First-principles data

## beta1-Cu3Al (Fm-3m), (111)-plane biaxial strain: +2%
DFT-r2SCAN results
min. optical phonon freq. at Γ (imag. as negative): 144.6 cm-1

## Pd1 Pt1 Si1 (P4/nmm)
DFT-PBEsol results
formation energy per atom: -0.64 eV atom⁻¹

## MgV2S6 (C2/m), +1.5% biaxial strain in the (001) plane
DFT-PBEsol results
remark: doubtful
static dielectric constant: 19.3

## Al1 As1 Ga5 P5 (P3m1)
PET-MAD-S 1.6 (machine-learned potential) results
volume: 20.7 Å³/atom

## ZrCu2Al (P63/mmc)
DFT-HSE06 results
remark: doubtful: it includes the strain energy of another functional's geometry
formation energy per atom: -0.37 eV atom⁻¹

## Al2 Ir1 (Pmmm)
DFT-PBEsol results
calculated density: 9.640 g/cm^3
average nearest-neighbor distance ⟨d_NN⟩: 2.611 Å
a: 2.908 Å
lattice parameter b: 3.542 Å
c: 8.234 Å
average distance from the Ir site to its 12 nearest neighbors: 2.718 Å

## Al1 Fe1 Mn1 W1 (F-43m), (001)-plane biaxial strain: +2%
BEEF-vdW results
volume: 12.9 Å³/atom

## As1 Au1 Sr1 (P63/mmc)
PET-MAD-S 1.6 (machine-learned potential) results
formation energy per atom: -1.05 eV atom⁻¹

## beta-W
BEEF-vdW results
min. optical phonon freq. at Γ (imag. as negative): 98.18 cm-1

## Al1 As1 Bi2 Ga2 (P3m1)
DFT-r2SCAN results
volume: 29.0 Å³/atom

## Ta1 Ti5 (P-1)
DFT-HSE06 results
formation energy per atom: 0.10 eV atom⁻¹

## Tl3In2Cl2Br3 (Cm), +2.4% biaxial strain in the (001) plane
DFT-r2SCAN results
remark: without LO-TO splitting
ω_max(Γ): 121 cm-1

## ordered Cd1.5Zn0.5In (P4/mmm)
DFT-PBEsol results
min. optical phonon freq. at Γ (imag. as negative): 10.49 cm-1

## Mg1 N1 Zr3 (Pmmm)
r2SCAN+SOC results
density of states N(E) averaged over approximately E_F ± 0.2 eV: 0.499 states/eV per atom

## Ga4NP2As (Cm)
DFT-PBEsol results
formation energy per atom: -0.29 eV atom⁻¹

## K2WO4 (Fd-3m)
PET-MAD-S 1.6 (machine-learned potential) results
volume: 17.5 Å³/atom
experiment: K2WO4 (C2/m): volume = 18.36 Å³/atom (diffraction)

## Cl4 I4 Pb1 Sn3 (P1)
rVV10 results
remark: doubtful: it relaxed to a cell whose proportions differ from the given one's by over 8%
bulk modulus K: 19 GPa

## Lu1 Na1 O2 (P63/mmc), +2% [1-100] uniaxial strain
DFT-PBEsol results
ΔE vs. the undeformed cell: 3.593 meV atom⁻¹
uniaxial stress σ (positive in tension): 4.346 GPa

## Ga2 La3 (I4/mmm)
DFT-PBEsol results
bulk modulus K: 40 GPa

## Ag1 Ga1 Zr6 (Pm-3)
rSCAN results
density of states N(E) averaged over approximately E_F ± 0.2 eV: 0.919 states/eV per atom

## CsKS (F-43m)
DFT-PBEsol results
remark: without LO-TO splitting
ω_max(Γ): 146 cm-1

## F6 Sn1 Sr1 (R-3)
PET-MAD-S 1.6 (machine-learned potential) results
formation energy per atom: -3.34 eV atom⁻¹

## Fe2 Mn1 Ti3 (P4/mmm), under 8 GPa pressure
WC results
density of states N(E) averaged over approximately E_F ± 0.2 eV: 0.594 states/eV per atom
spin polarisation of the electronic states near the Fermi level: -29.04 %
largest local magnetic moment (spin contribution): 0.417 Bohr magnetons

## ordered Mg0.5Hg0.5S0.5Se0.25Te0.25 (Cm)
MACE-MPA-0 (machine-learned potential) results
Voigt–Reuss–Hill shear modulus: 14.49 GPa
Hill-averaged Young's modulus: 38.88 GPa
highest zone-center phonon frequency of the computed cell: 297.1 cm-1
energy relative to the composition-weighted average of Hg4S2SeTe and Mg4S2SeTe in their Cm forms: 8.251 meV atom⁻¹
Hill-averaged Poisson ratio: 0.341
longitudinal sound speed in the polycrystalline material: 3.397 km/s

## ScMo5 (C2/m), at 3 GPa
MACE-MPA-0 (machine-learned potential) results
remark: without LO-TO splitting
ω_max(Γ): 277 cm-1

## ordered Cd0.75Zn0.25Se0.25Te0.75 (R3m), (10-10)-plane biaxial strain: -1.5%
DFT-r2SCAN results
ΔE vs. the undeformed cell: 3.215 meV atom⁻¹
mean in-plane stress (negative in compression): -1.081 GPa

## Cd2 Rb2 Sn1 Te4 (C2/m)
HSEsol results
theoretical minimum vertical band gap: 1.708 eV

## Cr3 Ga1 (Fm-3m)
DFT-r2SCAN results
density of states N(E) averaged over approximately E_F ± 0.2 eV: 0.197 states/eV per atom
mean Fermi velocity ⟨v_F⟩: 2.932 10⁵ m/s
spin polarisation of the electronic states near the Fermi level: -67.63 %
largest local magnetic moment (spin contribution): 2.869 Bohr magnetons

## As1 Au1 Cs2 (Cmcm), (001)-plane biaxial strain: +0.75%
DFT-HSE06 results
theoretical minimum vertical band gap: 1.603 eV

## C1 Ge2 Sn7 (R3m)
HSEsol results
theoretical band gap: 0.00 eV

## ordered CdS0.4Se0.6 (R3m)
DFT-HSE06 results
volume: 27.5 Å³/atom

## F1 Ge1 H6 N1 (R3m)
DD-PBE0 results
theoretical band gap: 8.67 eV